First-principles data

- Ag2HgSiSe4 (I-42m, No. 121), start: HSE06: G0W0 from HSE06 smallest direct quasiparticle gap from G0W0 on top of HSE06 1.23 eV, smallest vertical gap relative to the band gap E_g, both from HSE06-based G₀W₀ 0.06 eV
- SrCu9Si4 (I4/mcm), (112) surface: r2SCAN E_surf 1.50 J/m2
- ErBi2O4Cl (P4/mmm): HSE06 (remark: 4f levels left out) calculated energy gap 2.45 eV
- ordered Zr0.5Ti1.5InN (P3m1, No. 156): r2SCAN bulk elastic modulus 148 GPa
- Pd7In5 (C2/m, No. 12): r2SCAN density ρ 10.26 g/cm3, energy above the convex hull of competing phases 96 meV per atom, cohesive energy E_c 3.87 eV per atom, DOS at the Fermi level 0.34 per eV per atom
- TaOI2 (C2/m, No. 12): optB86b-vdW magnetic moment per atom 0.00 Bohr magnetons per atom
- Y2O2Te (I4/mmm), (100) surface: HSE06, as a correction to r2SCAN+rVV10 ionization energy I from DFT-HSE06 4.03 eV, electron affinity χ calculated with HSE06 2.36 eV
- Sr2AgCd (Amm2, No. 38): r2SCAN+rVV10 bulk elastic modulus 29 GPa
- Ti2Pt3 (Cmcm, No. 63): r2SCAN bulk elastic modulus 204 GPa
- ordered Y2Ge0.25Si1.75O7 (Cm, No. 8): harmonic phonons in HSE06 (as a correction to r2SCAN's) HSE06 frequency of the softest zone-centre optic mode (negative when imaginary) 55 cm⁻¹, HSE06 highest zone-center phonon frequency without the non-analytical correction 1107 cm⁻¹, HSE06-calculated lowest vibrational frequency among modes that double the unit cell (negative for an unstable mode) 56 cm⁻¹, HSE06 most negative phonon frequency (0 if no imaginary modes) 0 cm⁻¹, phonon ω_max (HSE06) 1141 cm⁻¹, first moment of the normalized HSE06 phonon DOS 444 cm⁻¹
- Ta3In (P4/mmm), (001) surface: RPBE ΔE_H (RPBE) -0.44 eV, adsorption energy of OH calculated with the RPBE functional -1.28 eV, RPBE-calculated ΔE_ads(H) − ΔE_ads(OH) 0.83 eV
- ordered Mg0.75Zn0.25Se (Pmn21, No. 31): r2SCAN+rVV10 volume per atom 25.1 Å³ per atom
- Y2Si4CN6 (P21/c, No. 14): r2SCAN density ρ 4.23 g/cm3, energy above the convex hull of competing phases -35 meV per atom, cohesive energy E_c 6.28 eV per atom; vs lab value: density = 4.23 g/cm³ (X-ray density)
- BaSr2SiO5 (I4/mcm, No. 140), ion: Cu, by: interstitial, directions: 1: a search for hops corrected in HSE06 (with a learned potential, which alone relaxed some or all structures) HSE06 migration barrier of interstitial Cu along the lowest-energy path 0.554 eV
- Ti15NbN16 (Im-3m, No. 229): r2SCAN magnetic moment per atom 0.00 Bohr magnetons per atom
- TaRuSb (F-43m, No. 216), start: r²SCAN: GW (G0W0 from r2SCAN) calculated energy gap 0.94 eV
- InSbSe (C2/m): r2SCAN+rVV10 formation enthalpy -0.35 eV per atom
- ordered Sr0.8Ca0.2O (I4/m, No. 87): HSE06 formation enthalpy -2.79 eV per atom
- HfTaN2 (Pbcm, No. 57), single selenium impurity atom: r2SCAN E_sol(Se_N) 3.33 eV, heat of solution of selenium on the nitrogen sublattice at the solubility limit 5.14 eV, change in supercell volume on replacing one nitrogen atom with selenium 15.0 Å3
- ordered CdSn0.5Si0.5P2 (I-4, No. 82), In_Cd defect: a hydrogen-like model (on r2SCAN's band mass) (remark: a hydrogen-like estimate) donor ionisation energy E_C − E_D calculated with HSE06 0.01 eV, HSE06-calculated depth ΔE of the deepest defect level from the closer of E_c and E_v 0.01 eV
- ZnSc4N3 (P63/mmc, No. 194): r2SCAN formation enthalpy -1.67 eV per atom
- Sc2Fe3Ir (R-3m, No. 166): r2SCAN formation enthalpy -0.48 eV per atom
- Sn2Te5 (C2/m, No. 12), Mg_i defect: the study of a defect (r2SCAN+rVV10, against HSE06's band edges) E_form (mid-gap Fermi level, growth conditions favoring the defect) 1.48 eV, interstitial formation energy at mid-gap (elemental reference) -0.66 eV
- AgCuSiTe3 (P21/m, No. 11): r2SCAN+rVV10 shear modulus of elasticity 22 GPa, Young's modulus 58 GPa
- Ho2TeSe2 (Fddd, No. 70), (013) slab: r2SCAN+rVV10 (remark: 4f levels left out) ionization energy 5.42 eV
- iridarsenite (IrAs2): r2SCAN+rVV10 formation enthalpy -0.56 eV per atom
- NaMgAs (P4/nmm, No. 129): r2SCAN+rVV10 density ρ 2.99 g/cm3, energy above the convex hull of competing phases -96 meV per atom, cohesive energy E_c 2.79 eV per atom
- ordered Cd0.75Zn0.25S (P-43m, No. 215): the Wannier-Mott model (on r2SCAN's masses and permittivity) (remark: by the Wannier-Mott model) calculated electron–hole binding energy counted in the optical gap E_opt 0.05 eV
- Pd6B (C2/c, No. 15), (001) slab: r2SCAN vacuum work function 5.01 eV
- MgAl2S4 (Fd-3m, No. 227): HSE06 calculated energy gap 3.49 eV; vs lab value: MgAl2S4 (Pnma): band gap = 4.14 eV (single crystal, 300 K, optical energy gap)
- Mg(SH)I (P63mc, No. 186), scheme: MBD-FI, parts: layers: HSE06+TS (on r2SCAN+rVV10's structures) exfoliation energy per unit area (HSE06+TS-vdW) 23.5 meV/Å^2
- Sc3SbS (C2/c, No. 15), (101) slab: r2SCAN+rVV10 vacuum work function 3.40 eV